| crystal | symmetry | case | functional | result | expt. |
|---|---|---|---|---|---|
| rock-salt BaTe | Fm3̄m | -1.5% axial strain in the [110] direction | MACE-MPA-0 (machine-learned potential) | volume 44.1 Å³ per atom | unstrained BaTe (Fm-3m): volume = 42.62 Å³/atom (diffraction) |
| tetragonal HfSiSe₄ | I4₁/amd | - | PBEsol | hole mass (harmonic mean over directions) 0.831 m_e | - |